{"compound": "rhombohedral graphite (C)", "space_group": "R-3m", "system": "-1% uniaxial strain along [11-20]", "method": "GFN1-xTB (tight binding)", "energy relative to the unstrained cell [meV/atom]": 2.907, "uniaxial stress, positive in tension [GPa]": -10.97}
{"compound": "HfPdAgCd", "space_group": "F-43m", "method": "r2SCAN meta-GGA", "density of states within about 0.2 eV of the Fermi level [states/eV per atom]": 0.614, "mean Fermi velocity [10⁵ m/s]": 4.903, "Drude plasma energy (mean over directions) [eV]": 4.781, "resistivity times mean free path, ρλ (mean over directions) [10⁻¹⁶ Ω m²]": 11.88}
{"compound": "SrRu₂O₆", "space_group": "No. 162", "system": "(101̄0) biaxial strain, ε = +0.8%", "method": "HISS", "remark": "doubtful: the cells may differ in a second way, such as a distortion that only some of them made, so their differences needn't come from the stated change", "volume [Å³/atom]": 13.4}
{"compound": "PbTi2O5", "space_group": "Pmmn", "system": "at 6 GPa", "method": "r2SCAN meta-GGA", "longest distance from Ti to its first shell of neighbours [Å]": 2.009, "change in volume [%]": -15.59}
{"compound": "Ba2HgO2Cl2", "space_group": "C2/m", "system": "on the lattice of Sr2HgO2Cl2", "method": "r2SCAN meta-GGA", "static permittivity": 8.1}
{"compound": "ZnPdP", "space_group": "F-43m", "method": "SCAN", "volume [Å³/atom]": 15.5}
{"compound": "ordered Cs₀.₅Na₀.₅SnCl₃", "space_group": "No. 146", "method": "HSE06 hybrid DFT", "calculated band gap [eV]": 3.93}
{"compound": "Sn₂CN₄", "space_group": "No. 41", "system": "+2.4% [001] uniaxial strain", "method": "LAK", "calculated band gap [eV]": 2.22}
{"compound": "BaAg₂GaGe", "space_group": "No. 107", "method": "DFT (PBEsol)", "density [g/cm³]": 7.380, "mean distance to the nearest neighbour [Å]": 2.769, "lattice constant a [Å]": 4.640, "lattice constant c [Å]": 10.36, "mean distance from the Ba site to its 16 nearest neighbours [Å]": 3.497}
{"compound": "In₃Ti₃AlAs₇", "space_group": "No. 160", "method": "HSE06 hybrid DFT", "calculated band gap [eV]": 0.00}
{"compound": "marcasite FeS₂", "system": "at 2 GPa", "lab value": "FeS2 (Pnnm) at ambient pressure: volume 13.61 Å³/atom (diffraction)", "method": "DFT (PBEsol)", "volume [Å³/atom]": 12.9}
{"compound": "NbW3CN3", "space_group": "Pmm2", "method": "PET-OMat-S (machine-learned potential)", "energy of formation [eV/atom]": -0.48}
{"compound": "V₂CAl", "space_group": "No. 166", "lab value": "V2CAl (P63/mmc): resistivity 26 μΩ cm (295 K)", "method": "DFT (PBEsol)", "phonon-limited resistivity at 300 K [μΩ cm]": 31.9}
{"compound": "Sn2Ge2STe2Se", "space_group": "Pm", "method": "GW (G₀W₀@r²SCAN)", "calculated band gap [eV]": 0.77}
{"compound": "ordered In₀.₂Al₀.₈As₀.₄Sb₀.₆", "space_group": "No. 8", "system": "+2% [010] uniaxial strain, lateral dimensions fixed", "method": "rev-vdW-DF2", "calculated band gap [eV]": 0.76}
{"compound": "Ca₂C₃", "space_group": "No. 12", "method": "HSE06 hybrid DFT", "remark": "without LO-TO splitting", "top optical phonon [cm-1]": 1688}